Calculated properties

Crystal	Symmetry	Case	Functional	Mean atomic volume [Å³ per atom]	measured
NbSiC2	Ima2	-	PBE	12	-
AlGa2P2As	P3m1	at 4 GPa	AM05	20	-
Re3Nb	P2/m	-	PET-OMAD-S (machine-learned potential)	15	-
RuNa2O3	C2/m	-	PBE	12	RuNa2O3 (C2/c): volume = 11.30 Å³/atom (diffraction)
SnZn2LaAs	P4/nmm	-	PBE	23	-
Ni9PtFe2	P4/mmm	+1% axial strain in the [100] direction	EAM (force field)	11	-
Ni6ZrCaB	P4mm	-	PET-OMat-S (machine-learned potential)	13	-
Si5Sn	R32	-	PBE	18	-
cubic BaF2	Fm-3m	-	PBE+D3	20	volume = 19.86 Å³/atom (diffraction)
β-AuTi3	-	+2% (001) biaxial strain	LDA	16	unstrained AuTi3 (Pm-3n): volume = 16.54 Å³/atom (diffraction)
ZrSe2	P21/c	-	GFN1-xTB (tight binding)	23	-
face-centered cubic Mo	-	-	PBEsol	16	Mo (Im-3m): volume = 15.59 Å³/atom (diffraction)
Ni3Pt3Fe2	P-4m2	-3% (001) biaxial strain	PET-OMat-S (machine-learned potential)	12	-
ordered Hf0.5Ti0.5Si	P21/m	+1.2% (001) biaxial strain	r2SCAN	16	-
GeF2	P41212	-	PBEsol	16	GeF2 (P212121): volume = 16.73 Å³/atom (diffraction)
TaNbN2	Imm2	+1.5% biaxial strain in the (001) plane	LDA	11	-